As measured, HfTaC2 (alloy, Fm-3m) has a Young's modulus of 549 GPa (95.7% dense). When HfTaC$_{2}$ (space group P4/mmm, No. 123) is calculated with PET-OMAD-S (machine-learned potential), the shear modulus (VRH average) is 168.0 GPa, the Young's modulus (Voigt–Reuss–Hill average) is 416.8 GPa, the second-order elastic constant C$_{11}$ is 476.5 GPa, the second-order elastic constant C$_{12}$ is 224.4 GPa, the second-order elastic constant C$_{13}$ is 95.38 GPa and the second-order elastic constant C$_{33}$ is 624.6 GPa. When ordered W$_{0.5}$Mo$_{0.5}$Te$_{2}$ (space group P$\bar{6}$m2, No. 187) (ε$_{biax}$ = +1.5% in the (0001) plane) is calculated with HSE06, the computed E$_{g}$^dir is 1.260 eV. We ran rev-vdW-DF2 on LiP2VSe6 (space group C2) and found that its D$_{calc}$ is 4.356 g cm⁻³, its nearest-neighbor distance averaged over all atoms is 2.313 Å, its lattice parameter along the a axis is 6.285 Å, its lattice parameter b is 10.92 Å, its length of lattice vector c is 6.900 Å and its conventional unit cell angle β is 107.1 °. When β′-AgZn (space group Pm$\bar{3}$m, No. 221) is calculated with rVV10 (remark: without LO-TO splitting), the highest optical phonon frequency at Γ is 144 cm-1. In experiments on Sn (α), the band gap is 0.0 eV (0 K, direct). When bct Sn (space group I4/mmm, No. 139) is calculated with WC, the computed band gap is 0.0 eV. When K2IrF6 (P-3m1) is measured, the volume is 15.00 Å³/atom (diffraction). When K$_{2}$IrF$_{6}$ (space group P$\bar{3}$m1, No. 164) is calculated with SevenNet-0 (machine-learned potential), the volume is 16 A^3/atom. When cubic spinel V$_{2}$AlO$_{4}$ ([110]–[001] shear strain: +2.25%) is calculated with LDA, the nearest-neighbor distance averaged over all atoms is 1.815 Å, the shortest V nearest-neighbour distance is 2.010 Å and the longest V bond length in the first coordination shell is 2.018 Å. When geikielite (MgTiO$_{3}$) (pressurized to 2.5 GPa) is calculated with PET-MAD-S 1.6 (machine-learned potential), the frequency of the lowest Γ-point optical mode (negative values denote imaginary frequencies) is 232.6 cm-1.